crystal; space group; functional; elastic constant C33 [GPa]; elastic constant C44 [GPa]; elastic constant C66 [GPa]; observed
sillenite-type Bi₁₂TiO₂₀; -; BLYP; 79.3; 10.2; 10.2; C44 = 24 GPa (295 K)
bunsenite (nickel oxide); -; rev-vdW-DF2; 366; 57.1; 57.1; C44 = 105 GPa
half-Heusler titanium nickel tin; -; r²SCAN+D4; 252; 74.2; 74.2; -
cobalt triphosphide skutterudite; -; RPBE; 300; 109; 109; -
rocksalt ytterbium telluride; -; PBE; 99.4; 19.0; 19.0; -
skutterudite CeRu₄Sb₁₂; -; r²SCAN+D3; 219; 49.6; 49.6; -
layered lithium cobalt oxide; R-3m, no. 166; PBE+D3; 230; 64.4; 128; -
LiH; Fm-3m; rVV10; 79.5; 50.7; 50.7; C44 = 47.2 GPa (0 K, adiabatic, 7Li isotope)
Nb₂CAs MAX phase; P6₃/mmc, no. 194; RPBE; 327; 156; 106; -
La3S4; I-43d; HSEsol; 128; 34.3; 34.3; -
NaVSi2O6; C2/c; SCAN; 291; 67.8; 102; -
molybdenum; -; RPBE; 448; 97.9; 97.9; C44 = 110 GPa (single crystal, 293 K, ultrasonic)
scheelite lithium gadolinium fluoride; -; rVV10; 153; 35.8; 24.2; -
manganese metasilicate; P2₁/c, no. 14; BLYP; 129; 33.4; 17.9; -
cubic lutetium oxide; -; PBE+D3; 233; 77.7; 77.7; -
NdPO4; P21/c; optB86b-vdW; 202; 55.9; 52.4; -